Computed values

HSE gives HgGeF$_6$ [R$\bar{3}$] a calculated band gap of 4.9 eV.

WC gives Ag$_2$AuSn$_2$ [P3m1] (external pressure of 3 GPa) (remark: doubtful: the cells may differ in a second way, such as a distortion that only some of them made, so their differences needn't come from the stated change) a lowest optical phonon at the zone centre (negative if imaginary) of 50.72 cm⁻¹.

r2SCAN-L predicts that VSe [P6$_3$/mmc] (remark: not the ground state) has a volume of 19 Å³/atom. Experiment gives it a volume of 16.59 Å³/atom (diffraction).

GGA-PBEsol predicts that PtAg$_2$Au [P4/mmm] has a volume of 16 Å³/atom.

GGA-PBEsol predicts that Hg3Te2F2 [I213] (remark: without LO-TO splitting) has a highest zone-center phonon frequency of 183 cm-1.

r2SCAN+rVV10 gives SiP [C2/m] (remark: without LO-TO splitting) a highest zone-center phonon frequency of 553 cm-1. As measured, SiP (Cmc21) has a highest zone-centre phonon of 554 cm⁻¹ (polarised Raman).

GGA-PBEsol gives Ti$_2$Pd$_2$GeSi [R3m] (remark: without LO-TO splitting) a highest zone-center phonon frequency of 319 cm-1.

r²SCAN predicts that K2AgSbO4 [I-4] has a formation energy of -1.4 eV/atom.

r²SCAN predicts that NaSrIrH$_6$ [P3m1] has a formation energy of -0.6 eV/atom.

MS0 predicts that LaMnNbO$_6$ [P312] has a net magnetic moment of 0.3 μB/atom.

PET-OMAD-S (machine-learned potential) predicts that CdPb$_3$Se$_2$STe [Cm] (at the lattice parameters of CdHg$_3$Se$_2$STe) (remark: without LO-TO splitting) has a highest zone-center phonon frequency of 243 cm-1.

GGA-PBEsol gives Ag3NbSe3Te [R3m] an elastic Debye temperature of 161.5 K.